DFT results

Q: What does the Bethe-Salpeter equation (on r2SCAN's bands) give for VNaTeO6 (#143)?
A: The BSE-calculated electron–hole binding energy of the lowest-lying spin-singlet exciton is 0.987 eV, the energy of the first bright exciton relative to the lowest singlet exciton is 0.000 meV, the first bright exciton's total oscillator strength is 0.20 per nm³ and the ΔEST is 327.5 meV.

Task: estimate the hybrid DFT (HSE06) result for Zn2SbN3 (Imm2).
Answer: calculated Eg^dir 0.98 eV
Experiment gives Zn2SbN3 (alloy, P63mc) a band gap of 1.55 eV (film, 4.25 K, near-band-edge photoluminescence).